Calculated properties

* Fe4PtNi [Pmmm], (110) surface, 8.3 Å film: HSE06 hybrid DFT theoretical band gap 0.00 eV
* FePtCu [Imm2], (110) facet, 8.6 Å film: r2SCAN meta-GGA theoretical band gap 0.00 eV
* Nb2Si [I4/mcm], (101) surface, 9.8 Å film: HSE12s theoretical band gap 0.00 eV
* PtAu₃, (112̄0) thin film, about 7 Å thick ({110} on the underlying cubic axes), with Ni for the outermost Au: HSE06 hybrid DFT theoretical band gap 0.00 eV
* C54 RuAl₂, (100) facet, 8.2 Å film: HLE16 theoretical band gap 0.00 eV; vs experiment: bulk RuAl2 (Fddd): band gap = 0.3 eV (polycrystal, 95% dense, Arrhenius fit of resistivity above 500 K)
* Sr₃Sn₂GeF₁₈ [R32]: HSE06 hybrid DFT theoretical band gap 7.90 eV
* TiIrZnGa [F4̄3m], (110) facet, 10.8 Å film: r2SCAN meta-GGA theoretical band gap 0.00 eV
* NaNiO₂ [P2₁/c], (010) facet, 13.5 Å film: HSEsol theoretical band gap 2.05 eV